Calculated properties

scattering in proportion to the density of states in r2SCAN with spin-orbit coupling predicts that Sb$_4$Te$_2$Se in R$\bar{3}$m (temperature: 300) has a Seebeck coefficient without doping at 300 K, with scattering in proportion to the density of states of 167 μV/K.
r2SCAN+U gives trirutile-type lithium hexafluoromolybdate(IV) in P4$_2$/mnm (remark: the magnetic order is undecided) a net moment of 0.2 μB per atom.
r2SCANh gives KSeO2F in Cc a net moment of 0.0 μB per atom.
DFT-HSE06 predicts that diboron trioxide in C2 has a calculated band gap of 8.4 eV. As measured, B2O3 (amorphous) has an optical gap of 7.2 eV.
DFT-r2SCAN gives Cu$_2$SrO$_4$ in Cmmm a net moment of 0.0 μB per atom.
DFT-r2SCAN predicts that Li$_2$RbF$_3$ in I4/mmm has a volume of 12 Å³ per atom.
DFT-r2SCAN predicts that ZrGeH in Cmcm has a density of 6.76 g/cm³, a cohesive energy of 4.44 eV/atom and a states at Fermi level of 0.393 per eV per atom.
DFT-HSE06 predicts that Sn$_2$Rb$_2$O$_3$ in R$\bar{3}$m has a calculated band gap of 1.6 eV.
DFT-PBEsol gives SrRhPb3 in P-6m2 a volume of 28 Å³ per atom.
DFT-PBE predicts that PtSrS$_2$ in C2/m has a density of 5.88 g/cm³, an energy above competing phases of 149 meV/atom and a cohesive energy of 4.47 eV/atom.
DFT-PBE gives Ga$_3$Pd$_5$ in Cmmm an energy of formation of -0.6 eV per atom.
DFT-r2SCAN gives calcium monofluoride in P4/nmm a density of 2.27 g/cm³, an energy above competing phases of 42 meV/atom, a cohesive energy of 4.62 eV/atom and a states at Fermi level of 0.27 per eV per atom.
DFT-r2SCAN gives TiNd$_2$N$_2$S$_2$ in Fmm2 a density of 5.98 g/cm³ and an energy above competing phases of -23 meV/atom.
DFT-PBEsol gives Ni3P in R3 a volume of 11 Å³ per atom. As measured, Ni3P (I-4) has a volume of 10.98 Å³/atom (diffraction).
DFT-r2SCAN predicts that Y2BeB3 in Pmm2 has a net moment of 0.1 μB per atom.
DFT-PBEsol gives B2 nickel monoaluminide a resistivity at 300 K of a square wire 8 nm wide of 15.2 μΩ cm and a product of density and phonon-limited resistivity at 300 K of 33.6 μΩ cm g/cm³.
DFT-r2SCAN predicts that W$_2$TaTe$_6$ in Cm (wavelength: 633, thickness: 10) has a least plasma energy over polarisations of 0.42 eV, a width of the clear window above the lowest plasmon of 0.33 eV, a reflectance at 633 nm of 41 %, a plasmonic quality −ε1/ε2 at 633 nm of 0.00, a lightness L* of 72 and a redness a* of -4.
DFT-r2SCAN gives Pd$_2$LuLi in P4/mmm a volume of 17 Å³ per atom.
r2SCAN, of the electrons alone, at long wavelengths gives K$_2$NaB$_3$F$_{12}$ in P$\bar{3}$c1 a birefringence of 0.005 and a refractive index of 1.314.
the learned potential PET-MAD, at its own relaxed structure and not DFT's gives K2ZrTe3 in Cmc21 a volume, as a learned potential alone relaxes it of 40.41 Å³ per atom, a formation energy, as a learned potential alone relaxes it of -1.235 eV per atom and an energy above rivals, as a learned potential alone relaxes it of 7 meV per atom.
rev-vdW-DF2 predicts that BeIrThSi$_2$ in I4mm has a calculated band gap of 0.0 eV.
r2SCAN+rVV10 predicts that IrRh$_2$PrB$_2$ in Cmmm has a highest plasma frequency of 6.80 eV and a ratio of the highest to the middle plasma frequency of 2.1.
DFT-r2SCAN gives AlSi2O4(PO4) in P1 a density of 2.36 g/cm³, an energy above competing phases of 69 meV/atom and a cohesive energy of 6.13 eV/atom.
r2SCAN+rVV10 gives InCsF$_3$ in Fm$\bar{3}$m a net moment of 0.0 μB per atom.
r2SCAN+U gives CrTiO3 in Pna21 a largest atomic moment of 2.44 μB, a magnetisation of 0.00 T and a lead of parallel spins over the best other order of -12 meV per magnetic atom.
PBE0 gives chalcopyrite LiGaTe2 in I-42d an energy of formation of -0.8 eV per atom.
DFT-r2SCAN gives Pd$_5$Ba in P6/mmm a density of 9.58 g/cm³, an energy above competing phases of -15 meV/atom, a cohesive energy of 4.12 eV/atom and a states at Fermi level of 0.91 per eV per atom. As measured, Pd5Ba (P6/mmm) has a density of 9.66 g/cm³ (CaCu5 type, X-ray density, X-ray powder diffraction).
DFT-r2SCAN predicts that YTe$_7$ in Pm$\bar{3}$m has a volume of 33 Å³ per atom.
PBE, for the best-conducting or the mean polarisation gives MgGaAl in Pnma (wavelength: 633, thickness: 10) an energy of the lowest plasmon for the best-conducting or the mean polarisation of 13.37 eV.
r2SCAN, from the optical spectrum predicts that PtRu$_2$Ta$_3$ in Pmma has a plasma energy of the free electrons of 4.41 eV.
HSE06+D3 gives dithallium sulfide in P$\bar{3}$m1 an energy of formation of -0.3 eV per atom. In experiments on Tl2S (anti-CdI2 type), the formation enthalpy is -97 kJ/mol, or -0.335 eV/atom.
DFT-PBEsol gives HfAgTlTe$_3$ in P2$_1$/m a static permittivity of 32.